Calculated properties

We ran PBEsol on calcium gallate (space group Fd-3m) and found that its bulk modulus B is 158 GPa.
We ran HSE12s on ZrPdGeSi (space group Pmn21) (on the lattice of ZrNiGeSi) and found that its density of states within about 0.2 eV of the Fermi energy is 0.200 states/eV per atom.
When FeB-type hafnium monosilicide (space group Pnma) is calculated with OFR2, the V/N is 16.7 Å3/atom. Measurements on it find a volume of 16.97 Å³/atom (diffraction).
We ran PBEsol on RhV (space group Cmmm) (uniaxial strain ε = +0.8% along [001]) and found that its wavenumber of the lowest-lying optical phonon at the Brillouin zone centre (negative if imaginary) is 139.9 cm⁻¹.
We ran PBEsol on Tl2SiSe3 (space group P-1) (biaxial ε∥ = -0.8%, (001) plane) and found that its calculated smallest direct gap is 1.378 eV.
We ran HISS+SOC on ZnTiZr (space group I4mm) and found that its density of states within about 0.2 eV of the Fermi energy is 0.568 states/eV per atom and its average electron speed at the Fermi level is 4.230 10⁵ m/s.
We ran PBEsol on BiLi2KS4 (space group I-42m) and found that its formation energy per atom is -0.76 eV/atom.
When SrGa4Se7 (space group C2/c) is calculated with HSE06, the calculated energy gap is 1.82 eV.
We ran optB88-vdW on LuSc2F9 (space group R-3) and found that its calculated energy gap is 5.51 eV.
We ran PET-MAD-S 1.6 (machine-learned potential) on Al5P4Sb (space group R3m) and found that its V/N is 22.1 Å3/atom.
When Ba3NiO4 (space group R-3c) (+2.4% uniaxial strain along [11-20]) is calculated with r²SCAN (remark: without LO-TO splitting), the highest phonon wavenumber at q = 0 (without LO–TO splitting) is 602 cm⁻¹.
When Cd2ZnSe3 (space group P3m1) is calculated with PBEsol+U, the V/N is 26.1 Å3/atom.
When NiAs-type scandium monotelluride (space group P63/mmc) is calculated with RPA@r²SCAN, the formation energy per atom is -1.28 eV/atom.
We ran QSGW on ZnO (space group F-43m) (-1.2% uniaxial strain along [001]) and found that its calculated smallest direct gap is 3.817 eV. As measured, unstrained ZnO (zinc blende, F-43m) has a band gap of 3.27 eV.
When SnNi4SiO8 (space group F-43m) is calculated with HSE06, the wavenumber of the lowest-lying optical phonon at the Brillouin zone centre (negative if imaginary) is 151.4 cm⁻¹.
When Hg4S2SeTe (space group I-4) is calculated with PBEsol, the elastic modulus C44 is 21.98 GPa, the Poisson's ratio (Voigt–Reuss–Hill average) is 0.374, the longitudinal sound speed in the polycrystalline material is 3.023 km s⁻¹, the transverse acoustic velocity vT in polycrystalline form is 1.358 km s⁻¹ and the Debye characteristic temperature from elastic data is 149.6 K.
We ran BEEF-vdW on Li2CaSr3 (space group P4/mmm) and found that its density of states within about 0.2 eV of the Fermi energy is 1.086 states/eV per atom.
When Pd2AgZn (space group P4/mmm) is calculated with HSE03, the density of states within about 0.2 eV of the Fermi energy is 0.205 states/eV per atom, the average electron speed at the Fermi level is 10.41 10⁵ m/s, the Hill shear modulus is 44.04 GPa, the E_VRH is 118.6 GPa, the elastic modulus C11 is 173.4 GPa and the elastic modulus C12 is 93.27 GPa.
When Cu2ScLa (space group P4/mmm) is calculated with PBEsol, the density of states within about 0.2 eV of the Fermi energy is 0.847 states/eV per atom, the average electron speed at the Fermi level is 4.027 10⁵ m/s, the Hill shear modulus is 31.44 GPa, the E_VRH is 82.81 GPa, the elastic modulus C11 is 106.3 GPa and the elastic modulus C12 is 52.21 GPa.
We ran PBEsol on Ru2ZnAl3 (space group Cmmm) (remark: without LO-TO splitting) and found that its highest phonon wavenumber at q = 0 (without LO–TO splitting) is 367 cm⁻¹.
We ran rVV10 on SbScSe2Te (space group Cm) and found that its V/N is 28.7 Å3/atom.
When Sr2TeI2 (space group P-3m1) (under biaxial strain of +2% in the (0001) plane, other dimensions fixed) is calculated with HSE06+D3, the wavenumber of the lowest-lying optical phonon at the Brillouin zone centre (negative if imaginary) is 40.83 cm⁻¹.
When Ta2ZrHfGe2 (space group I4mm) is calculated with PBEsol, the density of states within about 0.2 eV of the Fermi energy is 0.459 states/eV per atom.
When skippenite (Bi2Se2Te) (space group R-3m) (under biaxial strain of +1.5% in the (0001) plane, other dimensions fixed) is calculated with SCAN+rVV10, the calculated smallest direct gap is 0.685 eV. In experiments on unstrained Bi2Se2Te (alloy, R-3m), the band gap is 0.25 eV (ARPES at 10-80 K).
When Ir2RhTa (space group P4/mmm) (constrained to the TaRhNi2 lattice) is calculated with LDA, the density of states within about 0.2 eV of the Fermi energy is 0.329 states/eV per atom and the average electron speed at the Fermi level is 7.322 10⁵ m/s.
When CdPd2Pt2 (space group Immm) is calculated with HSE12, the density of states within about 0.2 eV of the Fermi energy is 0.407 states/eV per atom.
When GeSi2 (space group I-4m2) is calculated with M11, the calculated smallest direct gap is 5.170 eV.
When GaInP2O8 (space group C2) is calculated with HSE06, the formation energy per atom is -2.15 eV/atom.
We ran PBEsol on GaRu3NbTi (space group Amm2) (remark: without LO-TO splitting) and found that its highest phonon wavenumber at q = 0 (without LO–TO splitting) is 281 cm⁻¹.
We ran HSE06 on BeGaB (space group F-43m) and found that its wavenumber of the lowest-lying optical phonon at the Brillouin zone centre (negative if imaginary) is 408.5 cm⁻¹.
We ran r²SCAN on Pd2Ta (space group Cmcm) (biaxial ε∥ = +1.6%, (001) plane) (remark: without LO-TO splitting) and found that its highest phonon wavenumber at q = 0 (without LO–TO splitting) is 208 cm⁻¹.
When Lu2GeMoO8 (space group I-4) is calculated with PET-MAD-S 1.6 (machine-learned potential), the elastic modulus C44 is 28.87 GPa, the Poisson's ratio (Voigt–Reuss–Hill average) is 0.382, the longitudinal sound speed in the polycrystalline material is 5.138 km s⁻¹, the transverse acoustic velocity vT in polycrystalline form is 2.242 km s⁻¹ and the Debye characteristic temperature from elastic data is 334.5 K.